Q: What does PBE give for the CuPt(110) surface (P4mm, tetragonal) (d_slab = 5.8 Å)?
A: The work function is 5.28 eV.

Q: What does r2SCAN give for CdNaSb (Pnma, orthorhombic)?
A: The lattice constant a is 7.992 Å, the lattice constant b is 4.746 Å, the lattice constant c is 8.522 Å, the density is 5.285 g/cm³, the mean distance to the nearest neighbour is 2.997 Å and the shortest distance between two atoms is 2.890 Å.

Task: estimate the r2SCAN result for the VTiO₄(010) surface (Cmmm, orthorhombic) (d_slab = 6.4 Å).
Answer: electron affinity 5.02 eV

Task: estimate the PBE result for titanium-site molybdenum (MoTi) in NbTiH₄ (R-3m, rhombohedral) (on 1 of 4 sublattice sites) (remark: doubtful: it includes the strain energy of another functional's geometry).
Answer: substitution energy 1.51 eV

Q: What does LDA give for Zr substituting for Sn in Hf2SnSiO8 (I-4m2) (1 in 4)?
A: The substitution energy is -4.98 eV.

Q: What does HSE06@PBE give for the tetragonal silicon disulfide(110) surface (I-42d, tetragonal) (d_slab = 12.0 Å)?
A: The ionization potential is 7.53 eV.

Task: estimate the EAM (force field) result for Pt₅NiFe₂ (I4/mmm, tetragonal).
Answer: transverse speed of sound in a polycrystal 1.955 km/s and elastic Debye temperature 276.6 K

Q: What does PBE give for the (110) surface of W5Re2 (C2/m) (12.9 Å film)?
A: The theoretical band gap is 0.00 eV.

Task: estimate the PET-MAD-S 1.6 (machine-learned potential) result for SiGe (Pm, monoclinic).
Answer: formation energy 0.01 eV per atom

Q: What does PBE give for Sn4S5TeSe2 (Cm)?
A: The density is 4.764 g/cm³, the mean distance to the nearest neighbour is 2.658 Å, the lattice constant a is 13.15 Å, the lattice constant b is 7.694 Å, the lattice constant c is 7.656 Å and the β of the conventional cell is 124.0 °.

Q: What does LDA give for the Fe₃Ge(0001) surface (P6₃/mmc, hexagonal) (d_slab = 4.0 Å)?
A: The density of states within about 0.2 eV of the Fermi level is 1.119 states/eV per atom, the spin polarisation near the Fermi level is 22.01 % and the largest spin moment on one atom is 1.782 μB.

Q: What does MACE-MPA-0 (machine-learned potential) give for a 2D sheet of Ge₄SeS₃?
A: The highest zone-centre vibration of the computed cell is 289.6 cm⁻¹ and the energy of mixing from GeSe and GeS as such sheets is 3.197 meV/atom.

Task: estimate the r2SCAN result for a neutral yttrium-site vacancy (VY) in sodium yttrium sulfide (R-3m, rhombohedral) (cell size N_atoms = 28) (remark: doubtful).
Answer: net spin moment of the cell 3.001 μB

Q: What does PBEsol give for MgScGaO4 (R3m)?
A: The mean electron effective mass is 0.41 electron masses.

Q: What does WC give for Sr2ZrTiO6 (Fm-3m)?
A: The volume is 12.9 Å³ per atom.

Q: What does PW91 give for Sb substituting for Se in WMoSe2Te2 (P-6m2) (25% Sb) (remark: doubtful)?
A: The net spin moment of the cell is 0.122 μB and the largest spin moment on one atom is 0.068 μB.

Task: estimate the PBE+D3 result for the magnesium orthostannate(100) surface (Pbam, orthorhombic) (d_slab = 5.2 Å).
Answer: ionization potential 6.60 eV

Q: What does PET-OMat-S (machine-learned potential) give for Al₄CdPt (R-3m, rhombohedral)?
A: The elastic constant C44 is 28.71 GPa, the Poisson's ratio (Hill average) is 0.361, the longitudinal speed of sound in a polycrystal is 4.485 km/s, the transverse speed of sound in a polycrystal is 2.090 km/s and the elastic Debye temperature is 261.4 K.

Q: What does LDA give for neutral antisite tin on the selenium sublattice (SnSe) in 1T-tin diselenide (27-atom supercell, Se-rich conditions)?
A: The formation energy is 2.55 eV.

As measured, unstrained HfS3 (ZrSe3 type, P21/m) has an optical gap of 2.8 eV (optical absorption).
Q: What does r2SCAN0 give for hafnium trisulfide (P2₁/m, monoclinic) (biaxially strained by +1.5% in the (001) plane)?
A: The theoretical widest gap near the Fermi level is 2.981 eV and the theoretical gap between filled and empty levels is 2.981 eV.

Q: What does PBEsol give for the (11-20) surface of TiMoC (P3m1) (4.5 Å film)?
A: The density of states within about 0.2 eV of the Fermi level is 0.828 states/eV per atom.

Task: estimate the MS2 result for a neutral manganese-site vacancy (VMn) in rutile-type manganese(II) fluoride (cell size N_atoms = 24) (remark: doubtful: the moment doesn't fit the electron count, so bands are partly filled on this k-mesh).
Answer: net spin moment of the cell 3.812 μB and largest spin moment on one atom 4.578 μB

Task: estimate the LDA result for oxygen-site fluorine (FO) (site 6 of 6) in Zr₃HfO₈ (Pmm2, orthorhombic) (on 1 of 16 sublattice sites).
Answer: theoretical widest gap near the Fermi level 3.897 eV and theoretical gap between filled and empty levels 0.000 eV

In experiments on WSSe (R3m), the optical gap is 1.84 eV (film, 1 layer, photoluminescence band centre).
Q: What does HSE06@PBE give for a sheet of WSSe (R3m) (2 layers)?
A: The theoretical band gap is 1.56 eV.